Computed values

rhombohedral In₄GaN₅ [#166] by MACE-MPA-0 (machine-learned potential) -> cell volume per atom 12.3 Å^3/atom
cubic perovskite magnesium metastannate by r2SCAN meta-GGA -> cell volume per atom 12.6 Å^3/atom
orthorhombic titanium monosilicide [#65], biaxial ε_∥ = +1.5%, (001) plane by PET-OMAD-S (machine-learned potential) -> cell volume per atom 14.3 Å^3/atom
Li4Y3GaSe8 [R3m] by DFT (PBEsol) -> m_e* 0.34 m_0
scheelite-type potassium perruthenate, biaxial ε_∥ = +1.5%, (110) plane by DFT (PBEsol) -> cell volume per atom 16.9 Å^3/atom [lab value: unstrained KRuO4 (I41/a): volume = 17.03 Å³/atom (diffraction)]
tetragonal NaMgAs [#129] by PBE0 -> computed bandgap energy 2.44 eV
monoclinic RbKLa₂S₄ [#12] by PET-OMat-S (machine-learned potential) -> bulk elastic modulus 37 GPa
monoclinic SnGe₂Si₃N₈ [#5] by revPBE+D3(BJ) (remark: doubtful) -> m_h* (harmonic average over directions) 1.385 m_0
alpha-tin [#227] by DFT (PBE) -> bulk elastic modulus 37 GPa [lab value: bulk modulus = 42.5 GPa (semiconducting form)]
CaSnTi2O6 [Pmm2] by r2SCAN+rVV10 (remark: doubtful: it includes the strain energy of another functional's geometry) -> formation energy -3.05 eV/atom
monoclinic Nb₂MoVO₈ [#6], +1% uniaxial strain parallel to [100] by DFT (PBEsol) -> net magnetic moment μ 0.14 μB/atom
gallium antimonide by DFT (PBE) -> formation energy -0.17 eV/atom [lab value: formation enthalpy = -41.8 kJ/mol (298 K)]
tetragonal Ti₂AgCu [#99] by MACE-MPA-0 (machine-learned potential) -> formation energy -0.07 eV/atom
cubic sodium iodide [#225], (111) biaxial strain, ε_∥ = +1%, ε_⊥ = 0 by TPSS -> m_h* (harmonic average over directions) 0.839 m_0, energy relative to the unstrained structure 0.350 meV per atom, average in-plane stress (σ_xx + σ_yy)/2 (tensile > 0) 0.348 GPa
monoclinic NiPt [#3], +1.6% uniaxial deformation along [001], cell otherwise fixed by MEAM (force field) -> energy relative to the unstrained structure 3.526 meV per atom, uniaxial stress (tension positive) 5.250 GPa
hexagonal AlBNP [#187], (0001) biaxial strain, ε_∥ = +1.5%, ε_⊥ = 0 by PBE+D3(BJ) -> average distance from each atom to its closest neighbor 1.852 angstrom, minimum distance from N to its nearest neighbors 1.852 angstrom, longest N–neighbour distance in the first coordination sphere 1.852 angstrom